Simulation summary

We ran hybrid DFT (HSE06) on Mg5TeSe4 (Immm) and found that its calculated direct gap E_g,dir is 1.645 eV and its harmonic average of the effective mass of holes over crystal directions is 0.429 mₑ.
We ran RPA@r²SCAN on Hf4PbC2Se (P-6m2) and found that its heat of formation is -1.0 eV/atom.
We ran DFT (r2SCAN) on MgIn2Se2Te2 (C2) (-3.6% (001) biaxial strain, out-of-plane dimension fixed) and found that its harmonic average of the effective mass of holes over crystal directions is 0.270 mₑ, its strain energy E_s is 21.73 meV per atom and its half-trace of the in-plane stress tensor (compression negative) is -3.230 GPa.
We ran hybrid DFT (HSE06) on the hafnium titanium aluminum nitride HfTi2Al2N5 (R-3m) and found that its mean atomic volume is 9 Å³/atom.
When C10H4Br2N4S4 (P21/c) (P = 2 GPa) is calculated with HSE06+D3(BJ), the calculated direct gap E_g,dir is 1.923 eV and the harmonic average of the effective mass of holes over crystal directions is 1.014 mₑ.
We ran r²SCAN+rVV10 on C2H8FN4O4P (Cc) (-0.5% uniaxial strain parallel to [001]) (remark: doubtful) and found that its harmonic average of the effective mass of holes over crystal directions is 9.287 mₑ.
When the barium strontium hafnium sulfide BaSrHfS4 (Cmmm) (+0.5% equibiaxial strain in (001)) is calculated with DFT (r2SCAN), the calculated band-gap energy is 1.1 eV.
When CaLaGaSn intermetallic (Amm2) is calculated with hybrid DFT (HSE06) (remark: without LO-TO splitting), the top zone-centre optical mode is 178 cm-1.
When VFe intermetallic (P4/nmm) is calculated with AM05 (remark: doubtful: it includes the strain energy of another functional's geometry), the heat of formation is -0.1 eV/atom.
We ran PBE0 on the titanium manganese oxide TiMnO3 (R3c) and found that its calculated direct gap E_g,dir is 3.951 eV and its largest local spin magnetic moment μ_spin is 4.141 Bohr magnetons. As measured, it has an ordered moment of 3.9 μB (for Mn, at 2 K, by neutron diffraction).
We ran DFT (PBEsol) on Hf2C (P-3m1) (on the lattice of Ta2C) and found that its elastic stiffness coefficient c13 is 150.0 GPa, its elastic stiffness coefficient c33 is 432.4 GPa, its elastic stiffness coefficient c44 is 64.55 GPa, its isotropic Poisson ratio (VRH) is 0.319, its polycrystalline longitudinal sound velocity is 5.120 km/s and its polycrystalline shear wave velocity is 2.640 km/s.
We ran rMS-RPBEl on SrCr2O5 (P21/m) and found that its calculated band-gap energy is 0.3 eV.
When the lanthanum copper oxide La2Cu2O5 (Pbam) (+1.2% equibiaxial strain in (001)) is calculated with DFT (r2SCAN), the unit cell dimension a is 5.503 angstrom, the b-axis length is 10.63 angstrom, the c is 3.864 angstrom, the ρ is 7.126 g cm⁻³, the average nearest-neighbour interatomic distance is 2.041 angstrom and the smallest first-neighbour distance of copper is 1.912 angstrom. As measured, La2Cu2O5 (Pbam) has a = 5.535, b = 10.449, c = 3.873 Å (10 K, diffraction, on the paper's own axes).
When Na2VS2F (C2/m) is calculated with PBEsol+SOC, the density of electronic states g(E) within roughly 0.4 eV on either side of the Fermi level is 0.437 states/eV per atom, the largest local spin magnetic moment μ_spin is 1.466 Bohr magnetons and the highest atom-resolved orbital moment m_L in absolute value is 0.030 Bohr magnetons.
We ran DFT (PBEsol) on the chromium germanide Cr3Ge (Fm-3m) and found that its ρ is 7.968 g cm⁻³, its average nearest-neighbour interatomic distance is 2.492 angstrom, its unit cell dimension a is 5.755 angstrom and its average distance from the Cr site to its 12 nearest neighbors is 2.620 angstrom. In the lab, Cr3Ge (cubic, Pm-3n) shows a density of 7.68 g/cm³ (theoretical).
We ran WC on CsNa2TaSe3S (Cm) (remark: doubtful: it relaxed to a cell whose proportions differ from the given one's by over 8%) and found that its mean atomic volume is 30 Å³/atom.